Computed values

compound; symmetry; expt.; theory; atomic volume [Å³ per atom]
Ca6Bi3O; Cc; -; r2SCAN+rVV10; 33.0
Zn2MoO4(SO3); P21; -; r2SCAN; 13.2
La4Ru3; I-43d; -; r2SCAN; 24.9
Sc3HfN4; Cmmm; -; r2SCAN; 11.4
kochkarite (PbBi4Te7); P-3m1; -; HSE06+D3; 32.4
NiAlTeO6; Pc; -; r2SCAN+U; 9.9
YCoSb2; P4/nmm; -; r2SCAN; 22.3
Sc5AsSe5; C2/m; -; r2SCAN+rVV10; 21.7
Y4GeTe3; Cmmm; -; r2SCAN; 28.6
Ba4Nb25O40; P2/m; -; PBEsol; 12.8
half-Heusler ScRhTe; -; -; r2SCANh; 20.4
Fe5SiB2; I4/mcm; -; r2SCAN; 9.8
Mn3Fe2Ge3O12; Ia-3d; volume = 11.04 Å³/atom (diffraction); r2SCAN+U; 11.1
HgSb2; I4_122; -; r2SCAN+rVV10; 31.6
Mg2CdO3; P-3m1; -; r2SCAN; 10.5
monoclinic arsenic triselenide; P2_1/c; volume = 25.62 Å³/atom (diffraction); r2SCAN+rVV10; 26.1
CaGdSb; I4/mmm; -; r2SCAN; 30.8
Ac3GeSe2; Immm; -; r2SCAN; 33.0
Ba2MnS3; Pnma; volume = 27.66 Å³/atom (293 K, diffraction); r2SCAN+rVV10; 26.9
CaCd2ZnSe4; I-42m; -; r2SCAN+rVV10; 28.1
Fe2Al4O9; P-3c1; -; r2SCAN; 9.1
Ti4WIr3; Im-3m; -; PBEsol; 14.7
calcium antimonide (Ca3Sb2); Ia-3; -; HSE06; 39.4
LaNbO4; I41/a; LaNbO4 (C2/c): volume = 13.95 Å³/atom (diffraction); HSE06; 14.1